First-principles data

| Crystal | Space group | System | Method | Result | lab value |
|---|---|---|---|---|---|
| CuLa2SbS5 | Ima2, No. 46 | P atom occupying a Sb lattice site, 1/4 substitution | HSEsol | calculated widest gap in the density of states around E_F 2.300 eV; calculated energy of the lowest unoccupied state relative to the highest occupied state 2.300 eV | undoped CuLa2SbS5 (Ima2): band gap = 2.06 eV |
| Ga2In3As4Sb | R3m, No. 160 | - | PET-OMat-S (machine-learned potential) | ΔH_f -0.2 eV per atom | - |
| AlKC2O6 | R-3, No. 148 | - | MACE-MPA-0 (machine-learned potential) | C44 18.36 GPa; ν (Hill average) 0.259 | - |
| HfW2TiO8 | Immm | - | r2SCAN meta-GGA | unit-cell parameter a 5.891 Å; b-axis length 6.661 Å; length of lattice vector c 6.912 Å; density 8.842 g/cm3; avg. NN distance r_NN 1.992 Å; minimum distance between any two atoms 1.929 Å | - |
| Bi3Sr2 | Pnna, No. 52 | (001) face, 9.9 Å thick | HSEsol | work function Φ 3.2 eV | - |
| ZnBeI4 | I222, No. 23 | In atom occupying a Zn lattice site, 1/8 substitution | r²SCAN+D3(BJ) | total magnetization of the cell 1 μB; highest spin moment of any atom 0.300 μB | - |
| SrAu4Sb | F-43m | - | MS1 | DOS near E_F (about ±0.4 eV) 0.343 states/eV per atom | - |
| Ni3Sn-type AlLa3 | - | (0001) face, 8.1 Å thick | r2SCAN meta-GGA | avg. NN distance r_NN 3.264 Å; separation of the film's two opposite outermost atomic planes 5.423 Å; minimum distance between any two atoms 3.250 Å | - |